Computed values

Task: estimate the r2SCAN result for B2O3 in Pbca, No. 61.
Answer: volume per atom 7 A^3/atom
Experiment gives B2O3 (P3121) a volume of 9.05 Å³/atom (diffraction).

Q: What does strained cells' stresses (r²SCAN+rVV10) give for ordered W0.5Mo0.5S2 in Pmma, No. 51 (temperature: 300, carriers: electrons, doping: 19)?
A: The P-wave modulus (AMSET input) is 114 GPa.

Q: What does r²SCAN+rVV10 give for KCa3GaAl2Ge3O14 in Cm?
A: The formation energy per atom is -2.7 eV/atom.

Task: estimate the r2SCAN result for Ti5HgB8 in Pmmm, No. 47.
Answer: electrical resistivity due to phonon scattering at 300 K in the direction of highest conductivity, calculated with r²SCAN 20.19 μΩ cm

Q: What does r2SCAN give for Sc2BeAl3 in P6_3/mmc, No. 194 (remark: the magnetic order is undecided)?
A: The magnetic moment is 0.1 μB/atom.

Task: estimate the HSE06 result for Sr2TiTa2WO12 in P3, No. 143.
Answer: bandgap calculated with spin–orbit coupling (SOC) 5.13 eV, density ρ 6.27 g/cm³ and energy relative to competing phases 31 meV atom⁻¹

Q: What does Meep, on r²SCAN+U with the gap of HSE06 give for Zr2TiO3 in P-62m, No. 189?
A: The extinction ratio of the wire-grid polarizer at 365 nm is 25.1 dB and the WGP transmittance T at λ = 365 nm is 65 %.

Q: What does r2SCAN give for η-Ti3Cu3O?
A: The density ρ is 6.68 g/cm³, the energy relative to competing phases is 5 meV atom⁻¹, the E_coh per atom is 5.00 eV/atom and the electronic density of states at the Fermi level N(EF) is 0.61 per eV per atom.